DFT results

| compound | space group | case | functional | result | experimental value |
|---|---|---|---|---|---|
| Ag2InGaTe4 | Ama2 | -1% biaxial strain in the (001) plane | GGA-PBE | calculated band-gap energy 0.00 eV | AgGa0.5In0.5Te2 (alloy, I-42d): band gap = 1.14 eV (film, optical absorption) |
| Sb2Te2Se | - | sheet, +2% biaxial strain in its plane | GGA-PBEsol | strain energy per atom 3.176 meV per atom; average in-plane stress (tensile positive) 0.636 N/m | - |
| GeBiInSe$_{4}$ | I$\bar{4}$m2 | - | PET-MAD-S 1.6 (machine-learned potential) | V/N 26.6 Å³/atom | - |
| ordered InP$_{0.75}$As$_{0.25}$ | I$\bar{4}$2m | - | PET-OMAD-S (machine-learned potential) | frequency of the lowest Γ-point optical mode (negative values denote imaginary frequencies) 62.13 cm⁻¹ | - |
| NdLaCo10 | Pmmm | -1.5% biaxial strain in the (100) plane | GGA-PBE | maximum first-shell La–neighbour separation r$_{max}$ 3.194 Å; strain along the (100) plane normal 1.497 % | - |
| zinc-blende ZnS | F-43m | at 4 GPa | GGA-PBE | V/N 19.2 Å³/atom | ZnS (F-43m) at ambient pressure: volume = 19.84 Å³/atom (diffraction) |
| Co3Ni2Si10 | Immm | - | SevenNet-l3i5 (machine-learned potential) | V/N 12.9 Å³/atom | - |
| rhombohedral potassium niobate | R3m | at 6 GPa | SevenNet-0 (machine-learned potential) | V/N 13.0 Å³/atom | KNbO3 (P4mm) at ambient pressure: volume = 12.98 Å³/atom (diffraction) |
| HfZrO4 | R-3m | - | r²SCAN | m$_{e}$* 0.96 m_0 | - |
| Nb$_{2}$CN | P4/nmm | -1.6% uniaxial strain along [001] | r²SCAN | ⟨ε$_{⊥}$⟩ 0.272 % | - |
| cubic antiperovskite Ba$_{3}$NSb | - | - | GGA-PBE | V/N 34.2 Å³/atom | - |
| antimony telluride | - | atomically thin sheet, +1.6% uniaxial strain along a shortest lattice vector, other dimensions held | GGA-PBEsol | calculated lowest direct bandgap 0.784 eV | - |